Computed values

- tetragonal SrPbTi<sub>2</sub>O<sub>6</sub> in P4/mmm, +1.5% biaxial strain parallel to (001): GGA-PBE m<sub>e</sub>* 0.67 m₀
- rhombohedral ScAlO<sub>3</sub> in R3c: GGA-PBEsol (remark: doubtful) m<sub>e</sub>* 2.86 m₀
- rock-salt BaSe, at 1.5 GPa: PBE+D3(BJ) m<sub>e</sub>* 0.39 m₀
- orthorhombic Sb<sub>4</sub>Se<sub>3</sub>Te<sub>3</sub> in Pmn2<sub>1</sub>, +1% biaxial strain in (010), no Poisson relaxation: DFT-LDA (remark: doubtful) m<sub>e</sub>* 0.17 m₀
- monoclinic SnSi<sub>5</sub>C<sub>6</sub> in C2, +2.4% biaxial strain parallel to (100): GGA-PBEsol m<sub>e</sub>* 0.29 m₀
- monoclinic HfSiN<sub>2</sub>O in P2<sub>1</sub>: GGA-PBE (remark: doubtful) m<sub>e</sub>* 2.88 m₀
- monoclinic HfZrO<sub>4</sub> in Pc, -1% biaxial strain parallel to (010): GGA-PBEsol m<sub>e</sub>* 1.92 m₀
- orthorhombic Ta<sub>2</sub>O<sub>5</sub> in Pmmn, -0.5% biaxial strain parallel to (010): GGA-PBE m<sub>e</sub>* 0.44 m₀
- Zn2InGaO5 in P63/mmc, +3% biaxial strain in the (0001) plane: PBE+D3(BJ) m<sub>e</sub>* 0.19 m₀ [measured: unstrained Zn2InGaO5 (P63/mmc): electron mass 0.2 m_e (Seebeck coefficient against carrier density)]
- tetragonal LiBaGaP<sub>2</sub> in I-4m2, ε_[001] = +2%, uniaxial: PBE+D3 m<sub>e</sub>* 0.33 m₀
- chalcopyrite CdSiAs<sub>2</sub>: DFT-LDA m<sub>e</sub>* 0.04 m₀
- monoclinic Y<sub>3</sub>In<sub>2</sub>Al<sub>3</sub>N<sub>8</sub> in Cm, -0.8% biaxial strain parallel to (001): PW91 (remark: doubtful) m<sub>e</sub>* 0.48 m₀